According to r2SCAN+rVV10, alpha-zirconium(II) iodide has a worst-direction phonon thermal conductivity kph at 300 K (Boltzmann transport, r2SCAN) of 0.68 W m-1 K-1, a coherence fraction κC/(κP + κC) at 300 K from r2SCAN BTE calculations of 1 %, a r2SCAN+vdW average phonon linewidth-to-frequency ratio at 300 K of 1.1 %, a maximum-to-minimum directional phonon thermal conductivity ratio at 300 K from vdW-corrected r²SCAN of 11.5, a MFP below which phonons contribute 50% of κ_lat at 300 K (r²SCAN, BTE) of 46.9 nm and a r2SCAN-BTE orientationally averaged lattice thermal conductivity at 300 K in the isotopically pure limit of 4.65 W m-1 K-1.
According to HSE06, on the structure from r2SCAN, barium perrhenate (I-4) has an ε∞ (HSE06) of 2.68.
At the r2SCAN, for one domain at 0 K level, CaCO3 (Ama2) shows an abs(d33) of 13.7 pC/N.
According to r2SCAN+rVV10, SrTl₂O₂ (R-3m) has an electron density-of-states effective mass of 0.28 m_e, a smallest principal value of the conduction-band effective mass tensor of 0.20 m_e, an electron effective mass in the heaviest direction of 0.34 m_e, a vertical energy gap from the conduction band edge to the next band up of 3.82 eV, a hole DOS mass of 4.80 m_e and a mh* along the lightest direction of 0.61 m_e.
According to DD-r2SCANH with spin-orbit coupling, Rb2CrO4 (Pnma) has a calculated band gap of 6.63 eV.
According to DD-r2SCANH with spin-orbit coupling, RbF₂ (C2/m) has a calculated band gap of 5.38 eV.
According to DFT (PBEsol), NiSrP (P-6m2) has a λ × mean-squared phonon energy of 171 meV² and a logarithmically averaged phonon energy ħω_log of 19.9 meV.
At the r2SCAN meta-GGA level, CeLa₂O₅ (R-3m) (without spin polarization) shows a calculated band gap of 2.27 eV.
At the r2SCAN meta-GGA level, GaIr₂Si (Fm-3m) shows a maximum local magnetic moment of 0.42 Bohr magnetons, a Js of 0.19 T, an absolute DOS spin polarization at EF of 58 % and an energy gain of the FM state over the most stable alternative spin configuration of 27 meV per magnetic atom.
At the DFT (PBEsol) level, MgThGe (I4/mmm) shows a resistivity ρ at 300 K of 19.4 μΩ-cm.
At the r2SCAN meta-GGA level, Rb2TeO3 (P-3) shows a volume per atom of 22.9 A^3/atom. As measured, Rb2TeO3 (C2/m) has a volume of 22.73 Å³/atom (diffraction).
At the r2SCAN+rVV10 level, Hf₂Sb₃Te (Cm) shows a width of the hyperbolic energy window of 0.00 eV, a CIELAB chroma C*ab of 3, a CIE L* of 75, an a* of -3, a b* value of 1 and a smallest principal value of ħω_p of 2.50 eV.